Computed values

| crystal | symmetry | system | functional | remark | result | experiment |
|---|---|---|---|---|---|---|
| Au₂SrO₂ | I4₁/amd, No. 141 | - | r2SCAN | - | formation enthalpy -1.23 eV/atom | - |
| Bi₂YO₄Cl | P4/mmm, No. 123 | start: r²SCAN | G0W0 from r²SCAN | - | smallest direct energy gap from single-shot GW with r²SCAN orbitals and eigenvalues 3.10 eV; difference between the direct and fundamental band gaps (G0W0 from r2SCAN) 0.24 eV | - |
| LiRbS | P4/nmm, No. 129 | - | r²SCAN+rVV10 | - | ρ_calc 2.99 g/cm3; signed distance to the hull of all other phases (positive above) -43 meV per atom; cohesive energy of the solid 3.25 eV/atom | - |
| Zr3TlH5 | P4/nmm | no spin | r²SCAN+rVV10 | - | calculated VBM–CBM gap 0.00 eV | - |
| Zn₂Rh₃Ge | P3̄m1, No. 164 | - | r2SCAN | - | net magnetization 0.00 μ_B/atom | - |
| Ir₂Si(111) slab | Pnma, No. 62 | - | r2SCAN | - | E_surf 2.39 J/m² | - |
| Si-doped AlGaN (55% Al, [Si] = 10^17.9 cm⁻³) grown at 1050 °C with Δμ(N) = −0.5 eV | - | - | r²SCAN (Freysoldt) | - | base-10 logarithm of the conduction-band electron density in cm⁻³ 17.71; log₁₀ of the total cation-vacancy density in cm⁻³, isolated plus complexed 14.70; thermodynamic supersaturation of the donor impurity 0.0566 eV | - |
| Si(CH₂)–NH–Si dimer capped with fluorine on the left and chlorine on the right at +1.5% strain | - | - | r²SCAN ΔSCF with a full core hole | - | right-atom Si 2p BE shift 1.53 eV | - |
| KSbB₂O₆ | R3̄, No. 148 | - | r2SCAN | - | average surface energy of the equilibrium crystal shape 0.64 J/m²; percentage of total facet area from the dominant form in the equilibrium morphology 57 %; particle flatness (Wulff model) 1.78; elongation of the equilibrium crystal shape 1; degree of sphericity of the equilibrium crystal habit 0.82; E_f of a 5 nm nanoparticle -2.138 eV/atom | - |
| Cd₂P₂O₇ (cadmium diphosphate) | C2/m, No. 12 | - | evGW0 from r²SCAN | - | minimum direct band gap (evGW0) 6.97 eV | - |
| HCC–Si–Si–F dimer with S inserted into the dimer bond (−1% applied strain) | - | - | r²SCAN ΔSCF with a full core hole | - | right-atom Si 2p BE shift 1.31 eV | - |
| La₂CaS₃F₂ | P4/nmm, No. 129 | - | r2SCAN | - | net magnetization 0.00 μ_B/atom | - |
| SrHBr (strontium hydride bromide) | P4/nmm, No. 129 | - | r²SCAN+U ΔSCF, scaled to measurement | - | estimated position of the lowest-energy 4f–5d absorption of divalent europium 2.93 eV | - |
| zircon-type ScPO4 | I41/amd | - | an optimally tuned hybrid (PBE-based) | - | calculated Eg^dir − Eg (optimally tuned hybrid) 0.30 eV; tuned amount of Fock exchange in the short range 32.9 %; position variance ⟨r²⟩ − ⟨r⟩² of the tuning Wannier function 0.89 Å² | - |
| Ba₃BO₃As | P6₃/mmc, No. 194 | - | r²SCAN+rVV10 | - | net magnetization 0.00 μ_B/atom | - |
| Hg₂GeO₄ | I4₁/a, No. 88 | - | r²SCAN+rVV10 | - | atomic volume 14.5 Å³ per atom | Hg2GeO4 (Fddd): volume 14.35 Å³/atom (diffraction) |
| MoS2: monolayer MoS2 with 2 C and 1 O added, and 2 S removed, structure 7753af | - | - | PBEsol | - | energy relative to the initial configuration -1.07 eV | - |
| Ca₅S₃Cl₄ | C2/m, No. 12 | - | HSE06 | - | calculated smallest direct gap 4.51 eV | - |
| Al₄ThSmPr | Pmmn, No. 59 | - | r2SCAN | - | ρ_calc 5.78 g/cm3; signed distance to the hull of all other phases (positive above) 24 meV per atom; density of states at the Fermi level 0.53 per eV per atom | - |
| CuTmS₂ | P3m1, No. 156 | - | r2SCAN | 4f levels left out | calculated VBM–CBM gap 1.64 eV | - |
| Be-ZIF (2-F, 4-H, 5-H) | - | - | PBE perturbation theory with r²SCAN-D4 force constants | - | DC dielectric constant 2.06 | - |
| PdGd(130) slab | Cmcm, No. 63 | - | PET-MAD | - | transition-state energy for N₂ dissociation (MLIP energies and geometries) 0.15 eV; machine learning force field (MLFF) energy of nondissociative N₂ adsorption at MLFF-relaxed geometries -1.31 eV; co-adsorption energy of neighbouring N₂ fragments from a machine-learning interatomic potential at its own optimised geometries 0.07 eV | - |
| BiSb₃Se₆ | Pmn2₁, No. 31 | - | HSE06 | - | calculated smallest direct gap 1.43 eV | - |
| B2 GaCo | Pm3̄m, No. 221 | - | r2SCAN | - | formation enthalpy -0.19 eV/atom | formation enthalpy -71 kJ/mol (B2) |
| Si: silicon with 1 Al and 1 F added, in charge state +1, structure 7fee18 | - | - | PBEsol | - | energy relative to the initial configuration -0.19 eV | - |
| Ru₂Sc₄KTe(010) slab | Cmcm, No. 63 | - | PBE | - | workfunction 1.39 eV | - |
| Tm₂LiAsS₂ | P6₃/mmc, No. 194 | - | r2SCAN | - | atomic volume 21.2 Å³ per atom | - |
| HfO2: polar orthorhombic HfO2 with 1 C and 1 La added, and 1 Hf and 2 O removed, in charge state +1, structure e2f5f2 | - | - | PBEsol | - | energy relative to the initial configuration -0.07 eV | - |
| AlPt₆Ni₂ | P3̄1m, No. 162 | - | PBE | - | largest site-resolved magnetic moment 0.53 μ_B; magnetization 0.00 T; magnitude of the spin polarization at the Fermi level 0.0 %; min(E_non-FM) − EFM -0.6 meV per magnetic atom | - |
| Zn2HfS4 | P-3m1 | (10-11) surface | r²SCAN+rVV10 | - | E_surf 0.53 J/m² | - |
| ⅔ H + ⅓ SH on Ge(111) at +1% strain | - | - | PBEsol | - | energy of grafting -0.118 eV per site | - |
| InPt | P2₁3, No. 198 | - | r2SCAN | - | net magnetization 0.00 μ_B/atom | - |